When hexagonal potassium antimonide (biaxially strained by -1% in the (0001) plane) is calculated with SevenNet-l3i5 (machine-learned potential), the lowest optical phonon at the zone centre (negative if imaginary) is 31.06 cm⁻¹.
When chalcopyrite silver indium telluride is calculated with r²SCAN+D3(BJ), the calculated band gap is 0.6 eV. Experiment gives it a band gap of 0.95 eV (photoconductivity).
We ran DFT-PBEsol on orthorhombic Ca3In2As4 (calcium indium arsenide) in Pnnm (+3% (010) biaxial strain, out-of-plane dimension fixed) and found that its mean distance to the nearest neighbour is 2.802 Å, its shortest distance from As to its first shell of neighbours is 2.684 Å and its longest distance from As to its first shell of neighbours is 3.492 Å.
When monoclinic Ge4STe3 in Pm (uniaxial [001] strain of +1%) is calculated with rev-vdW-DF2, the longest distance from S to its first shell of neighbours is 2.585 Å and the mean transverse strain is -0.042 %.
We ran revTPSS on ZrMoCSi in R3m (remark: doubtful: it includes the strain energy of another functional's geometry) and found that its formation energy is -0.5 eV/atom.
We ran DFT-PBEsol on tetragonal zirconium silicon sulfide in P4/nmm (biaxially strained by -1.2% in the (001) plane) and found that its strain normal to the (001) plane is 0.790 %.
When an isolated sheet of HfZrSn2Se8 (hafnium zirconium tin selenide) (in-plane εxx = εyy = -1.5%) is calculated with revPBE (remark: doubtful), the density of states within about 0.2 eV of the Fermi level is 0.181 states/eV per atom.
When orthorhombic GaInPSb in Pmm2 (cell parameters taken from InGaAsSb) is calculated with SevenNet-0 (machine-learned potential) (remark: without LO-TO splitting), the highest zone-center phonon is 257 cm-1.
We ran DFT (r2SCAN) on Ta3Al5 in Pmmm and found that its volume is 16 Å³/atom.
We ran DFT-PBEsol on orthorhombic VMgAs (vanadium magnesium arsenide) in Fmm2 and found that its volume is 17 Å³/atom.
When rock-salt titanium nitride in Fm-3m (+1.5% (001) biaxial strain, out-of-plane dimension fixed) is calculated with DFT-PBEsol, the density of states within about 0.2 eV of the Fermi level is 0.423 states/eV per atom, the mean Fermi velocity is 7.027 10⁵ m/s, the energy relative to the unstrained cell is 9.015 meV/atom and the mean in-plane stress, positive in tension is 10.36 GPa.
We ran PBE0 on GaN in P63/mmc and found that its calculated band gap is 3.1 eV. When GaN (2H, P63mc) is measured, the band gap is 3.39 eV (direct).
We ran hybrid DFT (HSE06) on zinc-blende cadmium telluride in F-43m (uniaxial [001] strain of +1%) and found that its calculated smallest direct gap is 1.143 eV. Measurements on CdTe (F-43m) find a band gap of 1.4 eV (p-type electrode).
When tetragonal SrCaRu2O6 (strontium calcium ruthenium oxide) in I-42m is calculated with DFT-PBEsol, the lattice constant a is 5.427 Å, the lattice constant c is 7.869 Å, the density is 6.101 g/cm³ and the mean distance to the nearest neighbour is 2.067 Å.
We ran SevenNet-l3i5 (machine-learned potential) on tetragonal Ru2CoSn intermetallic in P4/mmm and found that its energy relative to the Fm-3m order is 20.80 meV/atom.
We ran PET-OMAD-S (machine-learned potential) on TiS in P63/mmc (+2.25% biaxial strain in the (0001) plane) (remark: without LO-TO splitting) and found that its highest zone-center phonon is 339 cm-1.